SrGa4 in I4/mmm, #139 by PET-OMat-S (machine-learned potential) -> mean atomic volume 22 A^3/atom; vs expt.: volume 21.22 Å³/atom (120 K, diffraction)
SnWO5 in Pm, #6 by WC -> mean atomic volume 14 A^3/atom
CdInGaSe4 in P222, #16 by MACE-MPA-0 (machine-learned potential) -> mean atomic volume 29 A^3/atom
HfSiSe in P4/nmm, #129 by CHGNet 0.3.0+D3(BJ) (machine-learned potential) -> mean atomic volume 19 A^3/atom; vs expt.: volume 18.27 Å³/atom (diffraction)
Mg2FeNiF8 in Immm, #71 by SevenNet-l3i5 (machine-learned potential) -> mean atomic volume 12 A^3/atom
Al3Ag in Pm-3m, #221 by PBE -> mean atomic volume 17 A^3/atom
RbInTe2 in I4/mcm by PBEsol -> mean atomic volume 35 A^3/atom
CrB4 in Immm by PBEsol -> mean atomic volume 7 A^3/atom; vs expt.: volume 7.45 Å³/atom (diffraction)